1. V2CrMoPt8 intermetallic (Fmmm): GAM (remark: not the ground state; doubtful) average volume per atom 15 A^3/atom
2. MgCu4Sn-type Ni4YMg: GGA-PBEsol average volume per atom 14 A^3/atom
3. LiAuH2 (lithium gold hydride) (R-3m), -3% uniaxial strain along [0001]: r²SCAN average volume per atom 10 A^3/atom
4. MgNi2Al (P4/mmm), +1.5% uniaxial strain along [110]: mBEEF average volume per atom 13 A^3/atom
5. GeO (Pca2_1): BEEF-vdW average volume per atom 20 A^3/atom
6. Ag3CuCl4 (silver copper chloride) (I-42m): r2SCAN+rVV10 average volume per atom 24 A^3/atom
7. ordered Sn0.4Ge0.6 (R3m): HSE average volume per atom 28 A^3/atom
8. ordered In0.5Al0.5BN2 (Pm): r²SCAN average volume per atom 9 A^3/atom
9. Ge3S2Se4 (P3m1): DFT-LDA average volume per atom 20 A^3/atom
10. AgCuO2 (silver copper oxide) (Pmmm): r²SCAN average volume per atom 13 A^3/atom [experiment: AgCuO2 (R-3m): volume 12.39 Å³/atom (diffraction)]
11. Hf2MoPd (P4/mmm): vdW-DF3-opt1 average volume per atom 18 A^3/atom
12. Mn3Pt intermetallic (Pm-3m): GGA-PBEsol average volume per atom 12 A^3/atom
13. Ga3Al2Bi3Sb2 (gallium aluminum bismuth antimonide) (C2): CAM-B3LYP average volume per atom 30 A^3/atom
14. BaSrLi intermetallic (I4mm): HISS average volume per atom 50 A^3/atom
15. ordered In0.25Al0.75P (Amm2), at 3 GPa: vdW-DF3-opt2 average volume per atom 21 A^3/atom
16. Cs2KCdF6 (cesium potassium cadmium fluoride) (C2/m): r²SCAN (remark: doubtful) average volume per atom 20 A^3/atom